Computed values

1. LaSi2TaO8 in I-4m2, (100) surface, 3.4 Å film: DFT-r2SCAN valence band maximum below the vacuum level 6.91 eV
2. (100) ZrVSi2 surface in Pmn21, slab thickness = 3.7 Å: DFT (LDA) work function 4.29 eV
3. Ge4S2TeSe in Pm: optB86b-vdW volume per atom 23.4 A^3/atom
4. Au: DFT-r2SCAN νH 0.440, longitudinal sound speed in the polycrystalline material 3.095 km/s, isotropic aggregate VS 1.013 km/s, θD from the mean sound velocity 132.0 K; vs measured: Poisson's ratio 0.42 (fcc), longitudinal speed of sound 3240 m/s, or 3.24 km/s (293 K, hard-drawn), transverse speed of sound 1.2 km/s (polycrystal, 295 K), Debye temperature 175 K (Bloch-Grüneisen fit to resistivity)
5. (010) SrGa2In2 surface in Imm2, slab thickness = 7.3 Å: DFT-PBE surface energy 0.49 J/m2
6. NbMoGe2Si2 in Pm: AM05 (remark: doubtful: it includes the strain energy of another functional's geometry) E_form -0.40 eV atom⁻¹
7. ZnSnAsSb in R3m: DFT-r2SCAN E_form -0.15 eV atom⁻¹
8. In2GaAlN4 in Pm, neutral N vacancy (next to 1 Al), 32-atom cell, from the pure elements: PET-OMat-S (machine-learned potential) defect formation energy 1.56 eV
9. Pt2Al3 in P-3m1, Al-site In (11-fold site), 1 in every 18 substituted: TPSS electronic density of states near the Fermi level (within about 0.4 eV) 0.194 states/eV per atom
10. (010) M-YNbO4 surface, slab thickness = 5.5 Å: DFT-PBE calculated band gap 4.03 eV; vs measured: bulk YNbO4 (C2/c): band gap 4.4 eV (transmittance)
11. MoTe2, Mo-site Bi in a sheet, doped with 25% bismuth: DFT-PBEsol electronic density of states near the Fermi level (within about 0.4 eV) 0.430 states/eV per atom
12. α-WSi2: DFT-PBE (remark: doubtful: it includes the strain energy of another functional's geometry) E_form -0.33 eV atom⁻¹; vs measured: formation enthalpy -93.5 kJ/mol, or -0.323 eV/atom (298 K)